DFT (PBEsol) predicts that YPt5 (P6/mmm) has a volume per atom of 17.7 Å3/atom.
PBE+U gives BaMn2Sb2O7 (C2) a max. atomic spin moment ms of 3.800 Bohr magnetons.
Experiment gives unstrained Cs2AgBiCl6 (Fm-3m) a highest zone-centre phonon of 282 cm⁻¹ (powder, Raman). DFT (r2SCAN) predicts that cubic Cs2AgBiCl6 (No. 225) (lattice fixed to that of Cs2AgInCl6) (remark: without LO-TO splitting) has a highest Γ-point phonon frequency of 314 1/cm.
PBE+D3(BJ) predicts that Mo3ReS8 (P-6m2) has an enthalpy of formation of -0.85 eV atom⁻¹.
hybrid DFT (HSE06) gives orthorhombic Y2BiSbO7 (No. 74) a calculated smallest valence-to-conduction band gap at the same k-point of 4.001 eV.
DFT-LDA predicts that cubic LiMgPdSn (No. 216) has a calculated energy band gap of 0.00 eV.
PW91 predicts that cubic Si7C (No. 215) has a N(E) within ~0.2 eV of EF of 0.048 states/eV per atom.
DFT (PBEsol) gives orthorhombic Al2GaP3 (No. 44) a cell parameter a of 3.861 Å, a unit-cell edge length b of 11.59 Å, a lattice parameter c of 5.460 Å, a calculated density of 2.946 g/cc and an average nearest-neighbour interatomic distance of 2.362 Å.
GFN1-xTB (tight binding) predicts that monoclinic GeSi5N8 (No. 6) ((001) in-plane biaxial strain of -2%) has a calculated smallest valence-to-conduction band gap at the same k-point of 4.188 eV.
DFT (PBEsol) gives hexagonal Ta2Al3C4 (No. 194) (biaxially strained by +2% in the (11-20) plane, cell otherwise fixed) a N(E) within ~0.4 eV of EF of 0.147 states/eV per atom, a total energy per atom referenced to zero strain of 13.28 meV per atom and an avg. in-plane stress (+ = tension) of 9.381 GPa.
When ZnO (P63mc) is measured, the volume is 11.90 Å³/atom (298 K, diffraction). vdW-DF-C09 gives ZnO a volume per atom of 11.8 Å3/atom.
DFT (PBE) gives orthorhombic Ta2NbSi6 (No. 21) ((001) in-plane biaxial strain of +0.8%) a largest Nb–ligand distance in the first coordination shell of 2.864 Å and a strain perpendicular to the (001) plane of -0.266 %.
PET-OMat-S (machine-learned potential) gives rhombohedral MgAl (No. 166) (+1% strain applied along the [1-100] axis) a volume per atom of 19.6 Å3/atom.
DFT (r2SCAN) gives tetragonal Th2InH4 (No. 140) (lattice fixed to that of Th2AlH4) a bulk elastic modulus of 118 GPa.
MACE-MPA-0 (machine-learned potential) predicts that InB3N4 (P-43m) has a Voigt–Reuss–Hill shear modulus of 99.16 GPa, a VRH Young's modulus of 260.0 GPa, a C11 of 369.3 GPa, a C12 of 159.6 GPa, a C44 of 95.55 GPa and a ν (Hill average) of 0.311.
DFT-LDA gives Ti3Mn3InAs (Amm2) a net magnetization of 0.54 Bohr magnetons per atom.
Experimentally, MnPtSn (C1b, F-43m) at ambient pressure has a saturation moment per atom of 1.17 μB. PW91 predicts that half-Heusler MnPtSn (No. 216) (12 GPa) has a net magnetization of 1.09 Bohr magnetons per atom.
rigid-ion Morse (force field) gives Mg3Zn2O5 (R-3m) (-3% uniaxial strain along [0001]) a volume per atom of 9.2 Å3/atom.
PET-OMAD-S (machine-learned potential) predicts that orthorhombic Hf2ZrTiO8 (No. 21) ((001) in-plane biaxial strain of +3.6%) has a volume per atom of 13.6 Å3/atom.
DFT (PBEsol) predicts that orthorhombic TiNb4N5 (No. 71) has a volume per atom of 10.3 Å3/atom.
DFT (PBE) gives rhombohedral Y2ScInN4 (No. 160) ((11-20) in-plane biaxial strain of +1%) a cell parameter a of 3.408 Å, a lattice parameter c of 32.93 Å, a calculated density of 5.967 g/cc, an average nearest-neighbour interatomic distance of 2.365 Å, a shortest Sc–neighbor distance in the first coordination shell of 2.298 Å and a largest Sc–ligand distance in the first coordination shell of 2.400 Å.
DFT (PBEsol) predicts that tetragonal TiTaO4 (No. 115) has a cell parameter a of 3.459 Å, a lattice parameter c of 5.047 Å, a calculated density of 8.053 g/cc and an average nearest-neighbour interatomic distance of 1.977 Å.
DFT (PBE) predicts that In4TeSe2S (Cm) has a hole conductivity effective mass (directional harmonic mean) of 0.319 m_e.
LAK gives tetragonal BaCo2As2 (No. 139) ((001) in-plane biaxial strain of +4.5%) a N(E) within ~0.2 eV of EF of 0.557 states/eV per atom, a spin polarization P close to the Fermi level of 22.26 % and a max. atomic spin moment ms of 0.808 Bohr magnetons.
PET-OMat-S (machine-learned potential) predicts that a two-dimensional crystal of Mg2SiSe6S (biaxial in-plane strain ε = +1.5%) (remark: doubtful: the cells may differ in a second way, such as a distortion that only some of them made, so their differences needn't come from the stated change) has a total energy per atom referenced to zero strain of 54.00 meV per atom and an average in-plane stress σ2D (+ tensile, − compressive) of 2.931 N/m.
DFT (PBE) predicts that rhombohedral AgCu7O4 (No. 166) (-4.5% strain applied along the [1-100] axis) has a cell parameter a of 5.947 Å, a lattice parameter c of 16.04 Å, a calculated density of 6.090 g/cc, an average nearest-neighbour interatomic distance of 1.888 Å, a shortest O–neighbor distance in the first coordination shell of 1.832 Å and a largest O–ligand distance in the first coordination shell of 1.921 Å.
PBE+D4 gives w-BN (P63mc) (+2.4% biaxial strain in the (0001) plane) a min. optical phonon freq. at Γ (imag. as negative) of 469.5 1/cm.
DFT (PBEsol) gives orthorhombic Li7Sn2 (No. 65) (+1.5% uniaxial deformation along [010], cell otherwise fixed) a N(E) within ~0.4 eV of EF of 0.169 states/eV per atom, a total energy per atom referenced to zero strain of 0.565 meV per atom and a σ (uniaxial, tension positive) of 1.012 GPa.
PBE0@PBE gives trigonal Ge3Si3N8 (No. 159) ((0001) in-plane biaxial strain of +2%) a calculated energy band gap of 5.36 eV.
DFT (PBEsol) gives Si5C3Ge2 (Cm) (+3.6% uniaxial strain along [001], other dimensions held) a N(E) within ~0.2 eV of EF of 0.223 states/eV per atom and a σ (uniaxial, tension positive) of 7.485 GPa.
When SiO2 (P42/mnm) is measured, the optical gap is 8.75 eV (single crystal, 290 K, optical absorption threshold). HSE06@PBE predicts that rutile-type SiO2 has a calculated smallest valence-to-conduction band gap at the same k-point of 8.151 eV.
As measured, WSi2 (P6222) has a density of 10.12 g/cm³ (CrSi2 type (C40), X-ray density) and a = 4.61, c = 6.415 Å (hexagonal C40). DFT (PBEsol) gives hexagonal WSi2 a calculated density of 9.970 g/cc, an average nearest-neighbour interatomic distance of 2.562 Å, a cell parameter a of 4.579 Å, a lattice parameter c of 6.605 Å and a closest interatomic contact involving tungsten of 2.574 Å.